First-principles data

perovskite CaRuO₃ was studied in MACE-MPA-0 (machine-learned potential), where its mean atomic volume equals 11.7 Å3/atom. In the lab, it shows a volume of 11.29 Å³/atom (diffraction).
Si substituting for P (site 1 of 4) in Ga5AlP4As2 (Pm) (1 in 8) was studied in LDA (remark: doubtful: it includes the strain energy of another functional's geometry), where its substitutional energy equals 1.68 eV.
Y₇Sc₇Te₂Se₁₂ (R3) (two widely spaced dopants) was studied in HSE06 (remark: doubtful: it includes the strain energy of another functional's geometry), where its pair interaction energy (negative = attractive) equals -0.047 eV.
The (101) face of Mn₅ZnGa₄ (P4/mmm) (film 7.9 angstroms in thickness) was studied in r2SCAN, where its WF equals 4.20 eV.
A substitutional iridium impurity at the gallium site in GaS (R3̄m) (1 in every 14 substituted) was studied in rVV10, where its total magnetic moment per cell equals 2 μ_B and its maximum spin magnetic moment on a single atom equals 0.854 μ_B.
Pt substituting for Pd (next to 2 Co, 5 Ni and 5 Pd) in Co2Pd3Ni3 (Cm) (1 in 9) was studied in HSE06, where its substitutional energy equals -0.25 eV.
Within HSE06, a substitutional copper impurity at the chromium site in hexagonal Cr₂N (1 in every 18 substituted) is found to have a DOS within ~0.4 eV of EF of 0.553 states/eV per atom.
Mn substituting for Ru in hcp Ru (P63/mmc) (1 in 36) was studied in SevenNet-0 (machine-learned potential), where its substitutional energy equals 0.02 eV.
Within LDA (VWN), Au₄Ag₃CdIn (Cm) (remark: doubtful: it includes the strain energy of another functional's geometry) is found to have an alloy formation enthalpy from the C2/m parent compounds Au₄Ag₃In₂ and Au₄Ag₃Cd₂ of 3.626 meV per atom.
Within PBEsol, In substituting for Al (site 3 of 4) in Ti3Al7 (P-1) (1 in 21) is found to have a DOS within ~0.4 eV of EF of 0.478 states/eV per atom.
Within r2SCAN, the (010) surface of Sc2MnRh3 (Cmmm) (19.7 Å film) is found to have a DOS within ~0.2 eV of EF of 0.400 states/eV per atom, a spin polarisation in the vicinity of the Fermi level of 1.05 % and a maximum spin magnetic moment on a single atom of 3.987 μ_B.
Within r2SCAN, the (010) face of In₃Ga₂P₂As₃ (Cm) (film 6.2 angstroms in thickness) is found to have a surface formation energy of 0.70 J/m².